First-principles data

[HSE] Ruddlesden–Popper TiYNaO₄ (#113): theoretical Eg (direct) = 4.26 eV
[r²SCAN] ScAuSi (P63mc): mass per unit volume = 8.41 g/cm3, decomposition energy ΔEd (compound minus competing phases) = -54 meV/atom, E_coh = 4.82 eV atom⁻¹, density of states at the Fermi level = 0.15 per eV per atom
[r²SCAN] hexagonal InMgEr (#189): enthalpy of formation = -0.49 eV atom⁻¹
[HSE] monoclinic AlBeNaN₂ (#10): theoretical Eg (direct) = 3.99 eV
[r²SCAN] cubic Cu₃KTe₃ (#223): frequency of the highest optical mode at q = 0 neglecting LO–TO splitting = 220 cm-1, wavenumber of the softest optical phonon = 41 cm-1, vibrational frequency of potassium moving in phase with its own copies = 45 cm-1
[rev-vdW-DF2] tetragonal ThNCl (#129): enthalpy of formation = -2.31 eV atom⁻¹
[r²SCAN] triclinic NaCa₄B₃O₉ (#1): mass per unit volume = 3.02 g/cm3, decomposition energy ΔEd (compound minus competing phases) = 24 meV/atom, E_coh = 6.14 eV atom⁻¹ [measured: NaCa4B3O9 (Ama2): density = 3.056 g/cm³ (polycrystal, X-ray density, powder X-ray diffraction)]
[r2SCANh] L12 Ga₃Lu: enthalpy of formation = -0.51 eV atom⁻¹ [measured: formation enthalpy = -209 kJ/mol (high-temperature direct synthesis calorimetry)]
[HSE] trigonal Pb₂TeI₂ (#164): theoretical energy band gap = 1.74 eV
[r²SCAN] tetragonal Ni₂CaLiN₂ (#115): net magnetization = 0.00 μB/atom
[r²SCAN] tetragonal Ra₂IBrF₂ (#99): static dielectric constant ε0 = 8.9
[at 1064 nm, r2SCAN carried to HSE06's gap by Miller's rule] trigonal Sr₂BH₄I₃ (#156), wavelength: 1064: effective nonlinear coefficient d_eff at 1064 nm in the optimum phase-matching direction = 2.02 pm/V, phase-matched figure of merit d_eff²/n³ at 1064 nm = 0.751 pm²/V², orientationally averaged second-order non-linear coefficient d for a 1064 nm pump = 2.38 pm/V, maximum SHG coefficient d for parallel pump and harmonic polarizations at 1064 nm = 3.31 pm/V
[r²SCAN] trigonal CuYTe₂ (#156): cell volume per atom = 28.2 A^3/atom
[r2SCAN, from the optical spectrum] Th2SeS2 (C2/m): plasma frequency ωp of the free electrons = 2.68 eV
[HSE] tetragonal InNaTe₂ (#140): theoretical Eg (direct) = 1.53 eV
[a fit to the RPA's screening (on r2SCAN's bands)] tetragonal In₂MgTe₄ (#82): screening wave vector = 1.12 Å⁻¹